When orthorhombic MgZnHfO₄ [Imma, orthorhombic] is calculated with GW (G0W0@r2SCAN), the computed smallest direct gap is 5.503 eV.
We ran DFT-HSE06 on monoclinic Co₂Ag₂Ir₃ [Cm, monoclinic] (+0.8% biaxial strain parallel to (001)) (remark: doubtful: it relaxed to a cell whose proportions differ from the given one's by over 8%) and found that its density of states within about 0.2 eV of the Fermi level is 0.337 states/eV per atom, its spin polarisation near the Fermi level is -3.67 %, its largest spin moment on one atom is 2.349 μB, its energy relative to the unstrained cell is 1.441 meV/atom and its mean in-plane stress, positive in tension is 1.868 GPa.
We ran DFT-r2SCAN on rhombohedral ordered Mg₀.₂₅Cd₀.₅Zn₀.₂₅Te [R3m, rhombohedral] (ordering with R3m symmetry, 20% of pairs unlike) and found that its volume is 33 Å³/atom.
We ran DFT-r2SCAN on tetragonal LaRhAuGa₂ [P4/nmm, tetragonal] and found that its density is 9.629 g/cm³ and its mean distance to the nearest neighbour is 2.677 Å.
We ran SevenNet-0 (machine-learned potential) on KIrS2 [P-3m1] and found that its bulk modulus is 58 GPa.
When tetragonal ordered Fe₂CoSi₀.₅Ge₀.₅ [P4̄m2, tetragonal] (+4.5% shear deformation between [001] and [100]) is calculated with DFT-PBEsol, the density of states within about 0.2 eV of the Fermi level is 0.438 states/eV per atom, the spin polarisation near the Fermi level is 38.50 %, the largest spin moment on one atom is 2.638 μB, the energy relative to the unstrained cell is 10.15 meV/atom and the shear stress is 6.653 GPa.
When orthorhombic copper germanium selenide (Cu₂GeSe₃) [Cmc2₁, orthorhombic] (-1.5% biaxial strain parallel to (010)) is calculated with DFT-r2SCAN, the energy relative to the unstrained cell is 4.001 meV/atom and the mean in-plane stress, positive in tension is -1.906 GPa.
When C2N2S (Pbca) is measured, the volume is 18.88 Å³/atom (diffraction). We ran PET-OMAD-S+D3(BJ) (machine-learned potential) on orthorhombic C₂N₂S [Cmce, orthorhombic] and found that its volume is 18 Å³/atom.
When orthorhombic Y₂NiPdAs₂ [Pmc2₁, orthorhombic] (uniaxial strain ∥ [010]: +1.6%, transverse dimensions constant) is calculated with DFT-HSE06, the computed band gap is 0.0 eV.
When tetragonal Lu₂Co₂O₃Se₂ [I4/mmm, tetragonal] is calculated with TM (remark: not the ground state), the density of states within about 0.2 eV of the Fermi level is 0.356 states/eV per atom, the spin polarisation near the Fermi level is -6.54 % and the largest spin moment on one atom is 2.063 μB.
When monoclinic YAlTa₂O₈ [P2, monoclinic] is calculated with SevenNet-0 (machine-learned potential), the formation energy is -3.1 eV/atom.
We ran DFT-PBEsol on rhombohedral In₆PAs₅ [R3, rhombohedral] and found that its formation energy is -0.2 eV/atom.
When orthorhombic BeCdZnSe₃ [Imm2, orthorhombic] (-3.6% axial strain in the [010] direction) is calculated with DD-r2SCANH, the computed band gap is 2.5 eV.
When trigonal NbTi₂O₆ [P3̄1m, trigonal] is calculated with mBEEF, the net magnetic moment is 0.1 μB/atom.
We ran DFT-r2SCAN on tetragonal Ta₂CrPd₉ [P4/mmm, tetragonal] and found that its net magnetic moment is 0.4 μB/atom.
When Fe2NiPd [P4/nmm] is calculated with PET-OMat-S (machine-learned potential), the elastic constant C44 is 63.67 GPa, the Poisson's ratio (Hill average) is 0.363, the longitudinal speed of sound in a polycrystal is 5.098 km/s, the transverse speed of sound in a polycrystal is 2.361 km/s and the elastic Debye temperature is 341.0 K.
We ran sX-LDA on trigonal Hf₂VSSe₅ [P3m1, trigonal] and found that its net magnetic moment is 0.1 μB/atom.
When monoclinic ordered Sn₀.₃₇₅Ge₀.₆₂₅Te [Cm, monoclinic] is calculated with DFT-PBEsol, the volume is 28 Å³/atom.
We ran N12 on TiCoGe [Pnma] and found that its computed band gap is 0.0 eV.
We ran DFT-HSE06 on cubic MgHfCu₄ [F4̄3m, cubic] (remark: doubtful: it includes the strain energy of another functional's geometry) and found that its formation energy is -0.1 eV/atom.
When cubic Ba₂ScAuSe₆ [Fm3̄m, cubic] is calculated with MS-PBEl (remark: doubtful: it includes the strain energy of another functional's geometry), the formation energy is -1.1 eV/atom.
When rhombohedral Ti₂Se₃ [R3̄m, rhombohedral] is calculated with r2SCAN+rVV10, the computed band gap is 0.0 eV.
When hexagonal PtZn₂Ga [P6₃/mmc, hexagonal] is calculated with DFT (LDA) (remark: doubtful: it includes the strain energy of another functional's geometry), the formation energy is -0.4 eV/atom.
We ran DFT-HSE06 on hexagonal Hf₃Zr₃FeSb₂ [P6̄2m, hexagonal] (remark: doubtful: it includes the strain energy of another functional's geometry) and found that its formation energy is -0.4 eV/atom.
When orthorhombic SnSb₃ [Pmm2, orthorhombic] is calculated with DFT-r2SCAN, the volume is 31 Å³/atom.
We ran DFT-PBEsol on cubic In₂Pd₆B [Fm3̄m, cubic] and found that its formation energy is -0.5 eV/atom.
We ran DFT-r2SCAN on tetragonal Rb₂In₂PbSn [P4mm, tetragonal] and found that its formation energy is -0.3 eV/atom.
When rhombohedral BaBi₂Sc₂O₇ [R32, rhombohedral] is calculated with SCAN+rVV10 (remark: doubtful: it includes the strain energy of another functional's geometry), the formation energy is -2.5 eV/atom.
We ran PBEsol+D3(BJ) on cubic elemental phosphorus (P) [Pa3̄, cubic] (at a pressure of 6 GPa) (remark: doubtful) and found that its density of states within about 0.4 eV of the Fermi level is 0.323 states/eV per atom.
When In5GaN5As [Cm] is calculated with DFT-PBEsol, the volume is 16 Å³/atom.
Experiment gives SrO (Fm-3m) a volume of 14.99 Å³/atom (diffraction). We ran rigid-ion Morse (force field) on B2 strontium monoxide and found that its volume is 15 Å³/atom.
We ran AM05 on hexagonal NdRh₆Ge₄ [P6̄m2, hexagonal] (at a pressure of 16 GPa) and found that its density of states within about 0.4 eV of the Fermi level is 0.373 states/eV per atom.